Rh8Cd5Sn3 (Pm-3m) was studied in DFT (r2SCAN), where its volume equals 16.3 Å^3/atom.
AcAu2 (P6/mmm) was studied in DFT (r2SCAN), where its volume equals 26.3 Å^3/atom.
BaThBr<sub>6</sub> (Pmma) was studied in DFT (r2SCAN), where its volume equals 32.3 Å^3/atom.
FeAlN<sub>2</sub>F<sub>6</sub> (Ima2) was studied in r2SCAN+U, where its volume equals 12.7 Å^3/atom.
Experiment gives LiAlSi2O6 (C2/c) a volume of 9.76 Å³/atom (298 K, diffraction). α-spodumene (LiAlSi<sub>2</sub>O<sub>6</sub>) was studied in DFT-PBE, where its volume equals 10.1 Å^3/atom.
AgMg<sub>2</sub>F<sub>7</sub> (P-1) was studied in DFT (r2SCAN), where its volume equals 15.0 Å^3/atom.
Experiment gives Na2In2GeS6 (Cc) a volume of 25.07 Å³/atom (293 K, diffraction). Na<sub>2</sub>In<sub>2</sub>GeS<sub>6</sub> (I-42d) was studied in r2SCAN+rVV10, where its volume equals 26.0 Å^3/atom.
Within DFT (r2SCAN), Sr3Os2Tc2O12 (P-4) is found to have a volume of 12.6 Å^3/atom.
NiBO<sub>3</sub> (Cmcm) was studied in r2SCAN+U, where its volume equals 9.5 Å^3/atom.
Within DFT (r2SCAN), Ta2V3Ge (P63/mmc) is found to have a volume of 14.9 Å^3/atom.
Ca<sub>2</sub>CrO<sub>3</sub> (Immm) was studied in DFT (r2SCAN), where its volume equals 12.7 Å^3/atom.
Ba<sub>5</sub>Ta<sub>4</sub>S<sub>15</sub> (C2/c) was studied in HSEsol, where its volume equals 23.7 Å^3/atom.
Gd<sub>3</sub>W<sub>2</sub>B<sub>10</sub> (P2/m) was studied in DFT (r2SCAN), where its volume equals 11.2 Å^3/atom.
AlCrV<sub>2</sub>O<sub>6</sub> (R3) was studied in r2SCAN+U, where its volume equals 9.6 Å^3/atom.
CaCdO<sub>2</sub> (Cmmm) was studied in hybrid DFT (HSE06), where its volume equals 13.4 Å^3/atom.
PbFCl-type EuBrF was studied in DFT (r2SCAN), where its volume equals 21.5 Å^3/atom.
Within DFT (r2SCAN), K2CrVF6 (Fm-3m) is found to have a volume of 14.2 Å^3/atom.
Within DFT (r2SCAN), CsNaMn4P4 (P4/mmm) is found to have a volume of 20.5 Å^3/atom.
As measured, Cs2TeBr6 (Fm-3m) has a volume of 35.71 Å³/atom (diffraction). Within DFT (r2SCAN), vacancy-ordered double perovskite Cs2TeBr6 (Fm-3m) is found to have a volume of 37.7 Å^3/atom.
Within DFT (r2SCAN), RbY<sub>2</sub>Cl<sub>7</sub> (Cmmm) is found to have a volume of 30.3 Å^3/atom.
Within r2SCAN+rVV10, CsPd<sub>2</sub>P<sub>2</sub> (C2/m) is found to have a volume of 24.3 Å^3/atom.
CsLi2FeF6 (Imm2) was studied in r2SCAN+U, where its volume equals 14.6 Å^3/atom.
As measured, CoGa3 (P42/mnm) has a volume of 15.33 Å³/atom (diffraction). Within DFT (r2SCAN), CoGa<sub>3</sub> (P4<sub>2</sub>/mnm) is found to have a volume of 15.3 Å^3/atom.
BeMoO<sub>4</sub> (F-43m) was studied in DFT (r2SCAN), where its volume equals 19.7 Å^3/atom.
Within r2SCANh, Rb<sub>2</sub>ZnSiO<sub>4</sub> (I-4) is found to have a volume of 15.4 Å^3/atom.
Within r2SCAN+rVV10, AgPdTe<sub>2</sub> (P-3m1) is found to have a volume of 23.1 Å^3/atom.
Lu<sub>2</sub>Ni<sub>4</sub>InBi (P4/mmm) was studied in DFT (r2SCAN), where its volume equals 16.5 Å^3/atom.
Within r2SCAN+rVV10, NbSi<sub>2</sub>N<sub>4</sub> (P-3m1) is found to have a volume of 10.6 Å^3/atom.
Within DFT (r2SCAN), MgIn<sub>2</sub>TeSe<sub>3</sub> (R3m) is found to have a volume of 29.4 Å^3/atom.
Si2O3(OH)2·3H2O (P1) was studied in DFT (r2SCAN), where its volume equals 11.3 Å^3/atom.
ThCuGa (P6<sub>3</sub>/mmc) was studied in DFT (r2SCAN), where its volume equals 21.1 Å^3/atom.
When ThNi2 (P6/mmm) is measured, the volume is 17.34 Å³/atom (diffraction). Within DFT-PBE, ThNi2 (Cmmm) is found to have a volume of 18.4 Å^3/atom.